When the Zr-Ag-Ga compound Zr₆AgGa₂ [P6̄2m] is calculated with DFT-PBE, the volume is 21.1 Å³ per atom. When WSSe [Cm] (+1.6% biaxial strain in the (100) plane) is calculated with PET-MAD-S 1.6+D3(BJ) (machine-learned potential), the volume is 19.9 Å³ per atom. When BaMn2Al2O6 [I-42m] is calculated with PBE+U, the volume is 17.2 Å³ per atom. We ran PET-MAD-S 1.6 (machine-learned potential) on GaAlAsSb [Cm] and found that its volume is 25.9 Å³ per atom. We ran DFT-PBEsol on BaSrZr₂O₆ (barium strontium zirconium oxide) [Amm2] (-0.75% uniaxial strain along [010]) and found that its volume is 14.4 Å³ per atom. We ran DFT-PBE on KSScTe [R3m] (+0.75% uniaxial strain along [11-20]) and found that its volume is 27.9 Å³ per atom. When Br₃Cl₃K₂Re [R3m] is calculated with DFT-PBE, the volume is 31.2 Å³ per atom. We ran DFT-PBEsol on Mg₄SeTe₃ [P4̄m2] and found that its volume is 31.4 Å³ per atom. When Mg3ZnO4 [R-3m] (+1% uniaxial strain along [11-20]) is calculated with DFT-PBE, the volume is 9.8 Å³ per atom. We ran SevenNet-0 (machine-learned potential) on the Th-Co compound ThCo₂ [Fd3̄m] and found that its volume is 16.1 Å³ per atom. We ran PBE+U on Na₃Li₃CoO₄ (sodium lithium cobalt oxide) [P6₃mc] and found that its volume is 11.2 Å³ per atom. When the Mo-Ag compound MoAg [Cmmm] is calculated with DFT (LDA), the volume is 15.4 Å³ per atom. When Lu2Si2O7 [C2/m] (+2% biaxial strain in the (001) plane) is calculated with optB88-vdW, the volume is 12.9 Å³ per atom. In experiments on unstrained Lu2Si2O7 (C2/m), the volume is 12.51 Å³/atom (293 K, diffraction). When PtS₂Se₂Ti [P3̄m1] is calculated with GFN1-xTB (tight binding) (remark: doubtful: it relaxed to a cell whose proportions differ from the given one's by over 8%), the volume is 17.8 Å³ per atom. When the Fe-Co compound FeCo₇ [Fmmm] (-1% biaxial strain in the (010) plane) is calculated with MACE-MPA-0 (machine-learned potential), the volume is 11.0 Å³ per atom. We ran DFT-PBEsol on AsCo₂P [Pmc2₁] and found that its volume is 12.1 Å³ per atom. We ran MACE-MPA-0 (machine-learned potential) on Ag₂AsIPb [P3m1] (+1.5% biaxial strain in the (0001) plane) and found that its volume is 29.8 Å³ per atom. When Si3Ge2Sn [P3m1] (+0.5% uniaxial strain along [0001]) is calculated with GFN1-xTB (tight binding), the volume is 24.2 Å³ per atom. When AlAs₃In₃N [P3m1] is calculated with CHGNet 0.3.0 (machine-learned potential), the volume is 24.2 Å³ per atom. When beta-tin is calculated with CHGNet 0.3.0 (machine-learned potential), the volume is 30.1 Å³ per atom. Measurements on it find a volume of 27.06 Å³/atom (298 K, diffraction). When rutile-type nickel difluoride (+3% biaxial strain in the (001) plane) is calculated with DFT-PBE (remark: doubtful), the volume is 11.5 Å³ per atom. When unstrained NiF2 (P42/mnm) is measured, the volume is 11.11 Å³/atom (diffraction). When LiCuO (lithium copper oxide) [I4/mmm] is calculated with MACE-MPA-0+D3(BJ) (machine-learned potential), the volume is 11.3 Å³ per atom. Experiment gives LiCuO (I4/mmm) a volume of 11.50 Å³/atom (diffraction). We ran DFT-PBEsol on NaLaSn2O6 [P4/mmm] and found that its volume is 13.2 Å³ per atom. When C₂SiTi [P6₃mc] (-1.6% biaxial strain in the (11-20) plane) is calculated with SCAN, the volume is 11.4 Å³ per atom.